Computed values

RuCoNiAl6 in No. 156 by PBE => E_form -0.35 eV/atom
ScGe2SbTe5 in No. 156 by LDA (remark: doubtful: it includes the strain energy of another functional's geometry) => E_form -0.39 eV/atom
As2Te2Se in No. 160 by SevenNet-l3i5+D3(BJ) (machine-learned potential) => E_form -0.05 eV/atom
Cd4Sb2O in No. 139 by PBEsol => E_form -0.16 eV/atom
TaNbN2 in No. 44 by r2SCAN => E_form -1.34 eV/atom
Ag3Cu3Sn2 in No. 6 by LDA => E_form 0.06 eV/atom
BaHg in Pm-3m by MS2 (remark: doubtful: it includes the strain energy of another functional's geometry) => E_form -0.54 eV/atom
NiZrO3 in R3c by r2SCAN => E_form -2.69 eV/atom
Ga2AlAs2Sb in No. 156 by SevenNet-0 (machine-learned potential) => E_form -0.31 eV/atom
PtAu4 in No. 71 by PBE (remark: doubtful: it includes the strain energy of another functional's geometry) => E_form 0.05 eV/atom
SnGe in No. 3 by AM05 => E_form 0.10 eV/atom
MnCo3 in No. 123 by PBEsol => E_form 0.09 eV/atom
lanthanum orthoferrite in No. 167, input structure in space group R-3c by PBE+rVV10L (remark: doubtful: it includes the strain energy of another functional's geometry) => E_form -2.48 eV/atom [lab value: LaFeO3 (Pnma): formation enthalpy -2.848 eV/atom (298 K)]
Hf3ZrO8 in No. 38 by PBEsol => E_form -3.62 eV/atom
WMoS4 in P-6m2 by LDA => E_form -1.23 eV/atom
Ge2Sb2Se5 in No. 8 by PET-OMat-S (machine-learned potential) => E_form -0.22 eV/atom
GaAlO3 in R3c by PW91 => E_form -2.45 eV/atom
TiGe in Fm-3m by PBEsol => E_form -0.53 eV/atom
Ge2BiSbTe5 in No. 1, 67% unlike-species pairs, P1 ordering by LDA (remark: doubtful: it includes the strain energy of another functional's geometry) => E_form -0.08 eV/atom
K3TaNb2O9 in P4mm by LDA (remark: doubtful: it includes the strain energy of another functional's geometry) => E_form -3.00 eV/atom
tantalum monoarsenide in No. 225 by optB88-vdW => E_form 0.06 eV/atom
Pt2PdNiSi4 in No. 6 by PET-OMat-S (machine-learned potential) => E_form -0.58 eV/atom
SiO2 in P6422 by PBEsol => E_form -2.88 eV/atom [lab value: SiO2 (phase not stated): formation enthalpy -911 kJ/mol]
metacinnabar (mercuric sulfide) by r²SCAN+rVV10 => E_form -0.23 eV/atom [lab value: formation enthalpy -53.56 kJ/mol (black, 298 K)]